[GGA-PBEsol] rhombohedral ordered PbHf0.5Ti0.5O3 in R3m, compare: mixture: PBEsol equilibrium volume = 13.08 Å^3/atom, E_f (PBEsol) = -2.462 eV per atom
[GGA-PBEsol] tetragonal YCoGa5 in P4/mmm, compare: unasked: PBEsol equilibrium volume = 16.64 Å^3/atom, E_f (PBEsol) = -0.513 eV per atom
[GGA-PBEsol] rhombohedral Sr3CaHfO6 in R-3c, compare: mixture: PBEsol equilibrium volume = 14.87 Å^3/atom, E_f (PBEsol) = -3.093 eV per atom
[GGA-PBEsol] GdMgPd2 in Fm-3m, compare: mixture: PBEsol equilibrium volume = 18.79 Å^3/atom, E_f (PBEsol) = -0.730 eV per atom, maximum local magnetic moment (PBEsol) = 6.96 μB
[GGA-PBEsol] rhombohedral BePO3F in R3, compare: mixture: PBEsol equilibrium volume = 17.83 Å^3/atom, E_f (PBEsol) = -2.584 eV per atom
[GGA-PBEsol] dehydroxylated pyrophyllite (Al2Si4O11) in P-1, compare: mixture: PBEsol equilibrium volume = 13.65 Å^3/atom, E_f (PBEsol) = -2.888 eV per atom [lab value: volume 13.02 Å³/atom (diffraction)]
[GGA-PBEsol] monoclinic Rb3Sc2CrO6 in C2/m, compare: mixture: PBEsol equilibrium volume = 13.75 Å^3/atom, E_f (PBEsol) = -2.384 eV per atom, maximum local magnetic moment (PBEsol) = 2.40 μB
[GGA-PBEsol] berlinite-type boron orthophosphate, compare: structure: PBEsol equilibrium volume = 9.67 Å^3/atom, E_f (PBEsol) = -2.355 eV per atom [lab value: volume 9.48 Å³/atom (diffraction)]
[GGA-PBEsol] Sc2Ir5AlB2 in P4/mbm, compare: elements: PBEsol equilibrium volume = 13.09 Å^3/atom, E_f (PBEsol) = -0.930 eV per atom
[GGA-PBEsol] tetragonal NbAl4 in P4/nmm, compare: mixture: PBEsol equilibrium volume = 15.82 Å^3/atom, E_f (PBEsol) = -0.312 eV per atom
[GGA-PBEsol] Os2TiGa in Fm-3m, compare: mixture: PBEsol equilibrium volume = 14.00 Å^3/atom, E_f (PBEsol) = -0.366 eV per atom
[GGA-PBEsol] hexagonal ZrTa2B6 in P6_3/mmc, compare: mixture: PBEsol equilibrium volume = 9.33 Å^3/atom, E_f (PBEsol) = -0.849 eV per atom
[GGA-PBEsol] orthorhombic K2Be5C3N8 in Pmm2, compare: mixture: PBEsol equilibrium volume = 13.75 Å^3/atom, E_f (PBEsol) = -0.730 eV per atom
[GGA-PBEsol] shandite-type Ni3Pb2Se2 in R-3m, compare: mixture: PBEsol equilibrium volume = 18.22 Å^3/atom, E_f (PBEsol) = -0.258 eV per atom, maximum local magnetic moment (PBEsol) = 0.00 μB [lab value: volume 18.59 Å³/atom (diffraction)]
[GGA-PBEsol] orthorhombic NbCoAs in Pnma, compare: mixture: PBEsol equilibrium volume = 13.61 Å^3/atom, E_f (PBEsol) = -0.608 eV per atom, maximum local magnetic moment (PBEsol) = 0.00 μB
[GGA-PBEsol] Th5Si3N in P63/mcm, compare: mixture: PBEsol equilibrium volume = 22.89 Å^3/atom, E_f (PBEsol) = -0.862 eV per atom
[GGA-PBEsol] monoclinic K2AgF6 in C2/m, compare: mixture: PBEsol equilibrium volume = 15.12 Å^3/atom, E_f (PBEsol) = -1.828 eV per atom, maximum local magnetic moment (PBEsol) = 0.33 μB
[GGA-PBEsol] LaIrSi3 in I4mm, compare: mixture: PBEsol equilibrium volume = 17.77 Å^3/atom, E_f (PBEsol) = -0.915 eV per atom [lab value: volume 18.04 Å³/atom (diffraction)]
[GGA-PBEsol] rhombohedral Au3AsSe3 in R3c, compare: mixture: PBEsol equilibrium volume = 22.15 Å^3/atom, E_f (PBEsol) = -0.007 eV per atom
[GGA-PBEsol] monoclinic ordered K0.2Li0.8Br in P2_1, compare: mixture: PBEsol equilibrium volume = 27.67 Å^3/atom, E_f (PBEsol) = -1.563 eV per atom
[GGA-PBEsol] gamma-manganese(IV) oxide in C2/m, compare: elements: PBEsol equilibrium volume = 9.47 Å^3/atom, E_f (PBEsol) = -1.725 eV per atom, maximum local magnetic moment (PBEsol) = 2.28 μB [lab value: volume 9.73 Å³/atom (diffraction); MnO2 (pyrolusite, β, P42/mnm): formation enthalpy -520.03 kJ/mol, or -1.7966 eV/atom]
[GGA-PBEsol] orthorhombic RbCu2Br3 in Cmcm, compare: mixture: PBEsol equilibrium volume = 27.33 Å^3/atom, E_f (PBEsol) = -0.754 eV per atom
[GGA-PBEsol] Na13Ca2U2P3 in R-3m, compare: mixture: PBEsol equilibrium volume = 33.35 Å^3/atom, E_f (PBEsol) = -0.288 eV per atom, maximum local magnetic moment (PBEsol) = 1.50 μB
[GGA-PBEsol] KFe4Se4 in Amm2, compare: mixture: PBEsol equilibrium volume = 21.03 Å^3/atom, E_f (PBEsol) = -0.403 eV per atom, maximum local magnetic moment (PBEsol) = 1.52 μB